First-principles data

Within DFT-LDA, monoclinic ZrBr₂Cl₂ (P2) (SL with (m, n) = (2, 2)) (remark: doubtful) is found to have a mean electron effective mass of 2.34 m_e.
orthorhombic SnCsClIBr (Pmmm) (SL with (m, n) = (1, 1)) was studied in GGA-PBEsol, where its mean electron effective mass equals 0.69 m_e.
Within LDA+SOC, a sheet of Ga2TeSe (two layers, parallel, Te over a hollow) (remark: doubtful) is found to have an ionization energy of 5.36 eV.
Within DFT-LDA, K4Cl2IBr (P2/c) (2 + 2 superlattice) is found to have a mean distance from Br to its 6 nearest neighbours of 3.214 Å and a mean distance from I to its 6 nearest neighbours of 3.325 Å.
Within GGA-PBEsol, rhombohedral WTaN (R3m) (SL with (m, n) = (1, 1)) is found to have a density of states within about 0.4 eV of the Fermi level of 0.475 states/eV per atom.
Within GGA-PBEsol, cubic Na₂O (Fm3̄m) is found to have a formation energy of -1.22 eV/atom. Measurements on Na2O (Fm-3m) find a formation enthalpy of -414.22 kJ/mol (298.15 K).
cubic GaP was studied in PET-OMat-S+D3(BJ) (machine-learned potential), where its shear modulus (Hill average) equals 51.21 GPa, its Young's modulus (Hill average) equals 127.2 GPa, its elastic constant C11 equals 129.0 GPa, its elastic constant C12 equals 58.58 GPa, its elastic constant C44 equals 65.80 GPa and its Poisson's ratio (Hill average) equals 0.242. As measured, it has a shear modulus of 56 GPa (polycrystal, 298 K), a Young's modulus of 140 GPa, a C11 of 142 GPa (293 K), a C12 of 63 GPa (cubic, single crystal, 298 K), a C44 of 70 GPa and a Poisson's ratio of 0.31 (single crystal).
Within GGA-PBEsol, trigonal NbTaCN (P3m1) (SL with (m, n) = (1, 1)) is found to have a density of states within about 0.4 eV of the Fermi level of 0.487 states/eV per atom.
Within r2SCAN meta-GGA, triclinic TiNbTaCN₂ (P1) (SL with (m, n) = (2, 2)) is found to have a calculated band gap of 0.00 eV.
A sheet of InGaS2 (two layers, turned 180°, S over Ga) was studied in PBE+D3(BJ) (remark: doubtful), where its electron affinity equals 4.24 eV.
Within GLLB-SC, a sheet of InGaSe2 is found to have a calculated band gap of 2.71 eV.
Within GGA-PBE, tetragonal AuPt (P4/mmm) (SL with (m, n) = (3, 3)) is found to have a Drude plasma energy (mean over directions) of 5.537 eV, a Drude plasma energy (in the basal plane) of 5.954 eV, a Drude plasma energy (along c) of 4.589 eV, a resistivity times mean free path, ρλ (mean over directions) of 8.030 10⁻¹⁶ Ω m², a resistivity times mean free path, ρλ (in the basal plane) of 6.890 10⁻¹⁶ Ω m² and a resistivity times mean free path, ρλ (along c) of 12.00 10⁻¹⁶ Ω m².
Within GGA-PBE, monoclinic Pd₂BaAs₂ (C2/m) is found to have a calculated band gap of 0.00 eV. As measured, Pd2BaAs2 (P4/mmm) has a band gap of 0 eV (a metal, no gap).
MnFeCo2Pd2Ni2 (Pmmm) (1 + 1 superlattice) was studied in r2SCAN+rVV10, where its density of states within about 0.4 eV of the Fermi level equals 0.647 states/eV per atom, its spin polarisation near the Fermi level equals -56.67 % and its largest spin moment on one atom equals 3.672 μB.
Within PET-OMat-S (machine-learned potential), ZrNbHfCN2 (P4/mmm) (1 + 1 superlattice) is found to have a formation energy of -1.29 eV/atom.
Within GGA-PBE, orthorhombic ordered Hf₀.₂₅Zr₀.₂₅Ti₀.₅Ge (Pmm2) (SL with (m, n) = (1, 1)) is found to have a volume of 17.8 Å³/atom.